Calculated properties

ordered Cd₀.₅Hg₀.₅Te (space group R3̄m, rhombohedral) | DFT-PBEsol | DOS near EF (about ±0.2 eV) 0.538 states/eV per atom | average Fermi velocity 6.687 10⁵ m/s
Al₂AgCu (space group P6̄m2, hexagonal) | DFT-PBEsol | DOS near EF (about ±0.2 eV) 0.311 states/eV per atom | average Fermi velocity 8.298 10⁵ m/s | Hill-averaged shear modulus GH 35.20 GPa | polycrystalline Young's modulus (Hill) 95.50 GPa | single-crystal elastic constant C11 145.3 GPa | single-crystal elastic constant C12 99.82 GPa
L12 Pt3Ga (space group Pm-3m), +4.5% uniaxial strain along [001] | DFT-PBE | DOS near EF (about ±0.2 eV) 0.727 states/eV per atom | average Fermi velocity 3.305 10⁵ m/s | axial stress under uniaxial loading (tensile positive) 8.155 GPa
ScRuGe (space group P6̄2m, hexagonal), -2.4% (0001) biaxial strain | DFT-PBE (remark: doubtful) | DOS near EF (about ±0.2 eV) 0.407 states/eV per atom
Ag₃Li₃Ga₂ (space group P6̄m2, hexagonal) | DFT-PBEsol | DOS near EF (about ±0.2 eV) 0.344 states/eV per atom
Ag₂Cu₃ (space group R3̄m, rhombohedral), +3.38% [11̄00]/[0001] shear strain | TPSS | DOS near EF (about ±0.2 eV) 0.285 states/eV per atom
RuH3 (space group R-3c), at 4 GPa | DFT-PBE | DOS near EF (about ±0.2 eV) 0.508 states/eV per atom | maximum local spin moment 0.000 Bohr magnetons
LuAuGe (space group P6₃mc, hexagonal) | DFT-PBEsol (remark: doubtful) | DOS near EF (about ±0.2 eV) 0.155 states/eV per atom
CrRuAs₂ (space group Pmc2₁, orthorhombic), lattice fixed to that of CrFeAs₂ | DFT-PBEsol | DOS near EF (about ±0.2 eV) 0.651 states/eV per atom | spin polarization near the Fermi level 2.55 % | maximum local spin moment 1.446 Bohr magnetons
rock-salt HfN (space group Fm-3m) | DFT-PBEsol | DOS near EF (about ±0.2 eV) 0.311 states/eV per atom | average Fermi velocity 10.75 10⁵ m/s | free-carrier plasma energy averaged over all directions 9.170 eV | product of resistivity and electron mean free path, averaged over directions 6.606 10⁻¹⁶ Ω m²; vs measured: HfN (Fm-3m): plasma energy = 8.01 eV (film, 295 K, Drude-Lorentz fit to published optical spectra)
MoAg (space group P6̄m2, hexagonal) | DFT (LDA) | DOS near EF (about ±0.2 eV) 0.730 states/eV per atom | average Fermi velocity 5.993 10⁵ m/s
InScMn2O6 (space group P-3m1), spins ferromagnetic | DFT-PBEsol | DOS near EF (about ±0.2 eV) 0.139 states/eV per atom | spin polarization near the Fermi level -31.89 % | maximum local spin moment 3.330 Bohr magnetons